When ditantalum carbide (Pnnm, No. 58) is calculated with PBEsol, the mean atomic volume is 14 Å³/atom. As measured, Ta2C (P-3m1) has a volume of 13.77 Å³/atom (293 K, diffraction).

We ran PET-OMat-S (machine-learned potential) on ordered Ga₀.₂Al₀.₈N (R3m, No. 160) (at 4 GPa) and found that its mean atomic volume is 11 Å³/atom.

When TaMn4Ru (F-43m) (+2% biaxial strain in the (111) plane) is calculated with rVV10, the mean atomic volume is 13 Å³/atom.

When V₂W₄CN (P3̄m1, No. 164) is calculated with MACE-MPA-0 (machine-learned potential), the mean atomic volume is 13 Å³/atom.

When ordered Mg₀.₅Zn₀.₅S (P3m1, No. 156) (+2.4% biaxial strain in the (0001) plane) is calculated with PET-OMat-S+D3(BJ) (machine-learned potential), the mean atomic volume is 21 Å³/atom.

We ran r2SCAN+D3(BJ) on hydrogen iodide (Cmc2₁, No. 36) (at 1 GPa) and found that its mean atomic volume is 25 Å³/atom. In experiments on HI (C2/c) at ambient pressure, the volume is 28.91 Å³/atom (diffraction).

When Rb₆OPo₂ (P3̄m1, No. 164) is calculated with PET-MAD-S 1.6 (machine-learned potential), the mean atomic volume is 39 Å³/atom.

We ran PET-MAD-S 1.6 (machine-learned potential) on wurtzite aluminum monophosphide (P6₃mc, No. 186) (at 6 GPa) and found that its mean atomic volume is 19 Å³/atom.